Zr2CoAuIn [Cmmm]
functional: AM05
remark: doubtful: it includes the strain energy of another functional's geometry
heat of formation: -0.54 eV per atom

InGa4AlN6 [P3m1], -3% [0001] uniaxial strain, lateral dimensions fixed
functional: PBEsol
hole effective mass (harmonic mean over directions): 0.676 mₑ
E_strained − E_unstrained: 12.75 meV atom⁻¹
uniaxial tensile stress (negative in compression): -11.38 GPa

KCuMoN2 [P-4m2]
functional: PBEsol
volume: 16.2 Å3/atom

NiP (nickel monophosphide) [P63/mmc]
functional: PBE
calculated density: 5.915 g cm⁻³
mean nearest-neighbor separation: 2.336 Å
lattice constant a: 3.445 Å
c-axis length: 4.898 Å
mean bond length between the P site and its 6 nearest neighbours: 2.336 Å

α-bismuth triborate
functional: PBE
effective mass of electrons: 0.96 mₑ

B2 iron monoaluminide, (001) in-plane biaxial strain of +0.8%
functional: PBE
lowest Γ-point phonon frequency excluding acoustic modes (imaginary reported as negative): 339.7 cm^-1

W2MoVS8 [Pmm2], under uniaxial strain of -2% in the [001] direction
functional: vdW-DF-C09
mean density of states in a window of roughly ±0.4 eV centred on EF: 0.244 states/eV per atom

Ga2AsSb [P3m1]
functional: PBEsol
lattice constant a: 4.155 Å
c-axis length: 6.854 Å
calculated density: 5.446 g cm⁻³
mean nearest-neighbor separation: 2.508 Å

Y2CoZn4Pb4 [Pmm2]
functional: PBE
lattice constant a: 4.438 Å
b lattice parameter: 4.552 Å
c-axis length: 12.20 Å
calculated density: 8.942 g cm⁻³
mean nearest-neighbor separation: 2.890 Å

Ca3La3Sn2 [Pmmm], (001) in-plane biaxial strain of -4.5%
functional: PET-MAD-S 1.6 (machine-learned potential)
E_strained − E_unstrained: 32.63 meV atom⁻¹
⟨σ∥⟩ (tension positive): -4.082 GPa

BaAl2SnO6 [I-42m]
functional: MACE-MPA-0+D3(BJ) (machine-learned potential)
heat of formation: -2.55 eV per atom

W2S3Se, freestanding sheet, biaxially strained in plane by +4%
functional: PBEsol
effective mass of electrons: 0.27 mₑ

HgMg7S6Se2 [Cm]
functional: LDA
heat of formation: -1.22 eV per atom

Pd2GeSi [Pmn21], (010) in-plane biaxial strain of -3%
functional: PBEsol
mean density of states in a window of roughly ±0.2 eV centred on EF: 0.230 states/eV per atom
E_strained − E_unstrained: 18.18 meV atom⁻¹
⟨σ∥⟩ (tension positive): -6.568 GPa

B2NP [R3m], +1.5% biaxial strain in the (0001) plane, other dimensions held
functional: PBE
mean nearest-neighbor separation: 1.707 Å
shortest center-to-vertex distance in the P coordination polyhedron: 1.873 Å
longest P–neighbour distance in the first coordination sphere: 1.967 Å

SiGe [Pmm2]
functional: PBE
bulk modulus B0: 75 GPa

HfNbTi2Si4 [Pmmm], (100) in-plane biaxial strain of -0.75%
functional: PBEsol
volume: 15.2 Å3/atom

In3Al5P8 [P3m1]
functional: PET-MAD-S 1.6 (machine-learned potential)
heat of formation: -0.57 eV per atom

ZrCo6Ge3Si3 [P-6m2], (0001) in-plane biaxial strain of +1.6%
functional: LDA
remark: doubtful: the average over energy may be far from the value at the Fermi level itself, and can even change the other way
mean density of states in a window of roughly ±0.4 eV centred on EF: 0.709 states/eV per atom

NbW3S2Se6 [P3m1], (0001) in-plane biaxial strain of +2.4%
functional: r²SCAN+D3(BJ)
out-of-plane strain normal to (0001): -0.866 %

h-BN [P63/mmc], -1.5% biaxial strain in the (0001) plane
functional: HSE06@PBE
calculated minimum direct energy gap: 4.938 eV
expt.: BN (hexagonal (layered), P63/mmc): smallest direct gap 6.42 eV (film, 300 K, photocurrent excitation spectroscopy)

VTe2, sheet
functional: PBE
remark: doubtful
workfunction: 4.77 eV

InSbSeTe2, freestanding sheet
functional: PBEsol
remark: doubtful
CBM depth below vacuum: 4.89 eV

YInSc4Al2N8 [Cm]
functional: PET-MAD-S 1.6 (machine-learned potential)
remark: without LO-TO splitting
ω_max(Γ): 675 cm^-1